First-principles data

| formula | space group | system | measured | functional | remark | result |
|---|---|---|---|---|---|---|
| TiMnAgS4 | Imma | - | - | HISS | - | magnetic moment 0.00 μB per atom |
| Pd12AuSn3 | P4/mmm | - | - | DFT-r2SCAN | - | formation energy -0.38 eV per atom |
| TiHfTe4 | P2/m | - | - | r²SCAN+D3(BJ) | - | closest interatomic contact involving titanium 2.786 Å |
| chalcopyrite GaCuS2 | - | -2% uniaxial strain along [110] | unstrained GaCuS2 (I-42d): volume 18.72 Å³/atom (diffraction) | DFT-PBEsol | - | average volume per atom 18.4 Å³/atom |
| InCdAg6 | P4/mmm | - | - | WC | - | formation energy -0.06 eV per atom |
| C20H16Br2 | P-1 | at 3 GPa | - | HSE06+D3 | - | longest center-to-vertex distance in the H coordination polyhedron 1.083 Å; volume strain εV -15.60 % |
| TiCr2S6 | C2/m | -0.75% uniaxial strain along [010] | - | DFT (LDA) | doubtful: the run may have ended in a false, metastable or unconverged electronic or spin state | density of states within about 0.2 eV of the Fermi energy 1.365 states/eV per atom; maximum local spin moment 0.000 μ_B |
| Cu2MnSc8 | C2/m | - | - | BEEF-vdW | doubtful: it includes the strain energy of another functional's geometry | formation energy -0.09 eV per atom |
| RhTa5 | Cmmm | +3% uniaxial strain along [100], other dimensions held | - | r²SCAN+D3(BJ)-ATM | doubtful: the average over energy may be far from the value at the Fermi level itself, and can even change the other way | density of states within about 0.2 eV of the Fermi energy 0.707 states/eV per atom |
| Sn3Ag2Ni2 | Amm2 | - | - | DFT-HSE06 | - | density of states within about 0.2 eV of the Fermi energy 0.403 states/eV per atom |
| Hf3Si2GeN8 | Cm | at 10 GPa | - | WC | - | theoretical electronic band gap 0.67 eV |
| C2H6N10O2 | P-1 | - | - | r²SCAN+D3(BJ) | doubtful: two programs disagree under rVV10 | conduction-band effective mass 4.51 m₀ |
| AlS | Cmcm | on the lattice of GaS | - | r²SCAN+D3(BJ) | doubtful | conduction-band effective mass 0.51 m₀ |
| PtPd2Ti3Ge2Si | Amm2 | - | - | SevenNet-l3i5 (machine-learned potential) | - | average volume per atom 15.5 Å³/atom |
| β-oxygen (O) | - | - | - | r²SCAN+D3(BJ) | - | average volume per atom 17.4 Å³/atom |
| CrZr2HfC4 | P1 | P1 order | - | DFT-HSE06 | - | magnetic moment 0.27 μB per atom |
| Co2B | I4/mcm | +2.4% biaxial strain in the (001) plane | unstrained Co2B (tetragonal CuAl2-type, I4/mcm): ordered moment 0.8 μB (for Co) | DFT (LDA) | - | density of states within about 0.2 eV of the Fermi energy 1.235 states/eV per atom; DOS spin polarization near EF -47.63 %; maximum local spin moment 0.787 μ_B; magnetocrystalline anisotropy energy (positive for an easy axis) -0.057 meV/atom; K_MCA (> 0 for an easy axis) -1.100 MJ/m³; M_orb for the most magnetic atomic species 0.027 μ_B |
| NaC9H7O7 | P-1 | - | - | DFT (LDA) | doubtful | directionally averaged hole effective mass (harmonic mean) 2.659 m₀ |
| Ir2Ga5 | C2/c | - | - | DFT-HSE06 | - | density of states within about 0.4 eV of the Fermi energy 0.133 states/eV per atom |
| Co2TiSi6 | P-3m1 | - | - | DFT-r2SCAN | - | average volume per atom 13.9 Å³/atom |
| AgSe | I4/m | - | - | WC | - | theoretical electronic band gap 0.00 eV |
| MgO | R3m | - | MgO (Fm-3m): band gap 7.83 eV | DFT-HSE06 | - | theoretical electronic band gap 5.25 eV |
| Ti2Ru6C | Fm-3m | - | - | DFT-PBEsol | - | spectral reflectance at 589 nm 62.21 %; n at 193 nm 1.316 |
| Mo2NbS3Se3 | P3m1 | +1% uniaxial strain along [1-100], other dimensions held | - | r²SCAN+D3(BJ) | - | density of states within about 0.2 eV of the Fermi energy 0.307 states/eV per atom; E_strained − E_unstrained 1.086 meV/atom; uniaxial stress σ (positive in tension) 1.906 GPa |
| Sn2Cd2AsSb3 | C2 | -2.25% biaxial strain in the (100) plane, other dimensions held | - | SG4 | - | E_strained − E_unstrained 11.34 meV/atom; mean in-plane stress σ∥ (positive = tensile) -2.492 GPa |
| AlFe14Ge | Cmmm | - | - | DFT-PBEsol | - | average volume per atom 11.1 Å³/atom |
| In2Ru2Mg3 | R-3m | - | - | PBEsol+DMFT | - | largest screened d-shell local moment in the paramagnetic phase 0.089 μ_B; maximum equal-time d-shell moment 1.386 μ_B; quasiparticle mass enhancement factor m*/mb 1.159 |
| Fe2CoMgB | P4/mmm | - | - | DFT-PBEsol | - | density of states within about 0.2 eV of the Fermi energy 0.756 states/eV per atom; DOS spin polarization near EF -88.82 %; maximum local spin moment 1.700 μ_B |
| CBrN | R3m | - | CBrN (Pmmn): highest zone-centre phonon 2190 cm⁻¹ (polycrystal, 78 K, Raman) | DFT (LDA) | without LO-TO splitting | highest Γ-point phonon frequency 2203 cm^-1 |
| Cr4ScC4 | I4/m | at 4 GPa | - | DFT-r2SCAN | - | lattice constant a 7.718 Å; unit-cell edge length c 3.045 Å; theoretical density 5.510 g/cm³; average nearest-neighbor distance 1.949 Å; shortest center-to-vertex distance in the Cr coordination polyhedron 1.881 Å; longest center-to-vertex distance in the Cr coordination polyhedron 1.942 Å |
| Ni2La2O7 | Fd-3m | - | - | HISS | - | conduction-band effective mass 0.78 m₀ |
| CuPt | Pmmn | - | - | DFT-PBEsol | - | density of states within about 0.4 eV of the Fermi energy 0.669 states/eV per atom; shear modulus (VRH average) 53.73 GPa; isotropic Young's modulus in the Voigt–Reuss–Hill (VRH) scheme 148.9 GPa; ν (Hill average) 0.386; aggregate compressional wave velocity VP 4.269 km/s; transverse elastic wave velocity in the polycrystal 1.838 km/s |